Calculated properties

* Cu2Ga2Sn [P-3m1, No. 164]: HSE06 density of states within about 0.2 eV of the Fermi level 0.233 states/eV per atom
* Si-III, -0.5% (111) biaxial strain: r2SCAN volume 18.2 Å³ per atom; vs lab value: unstrained Si (Ia-3): volume = 18.26 Å³/atom (diffraction)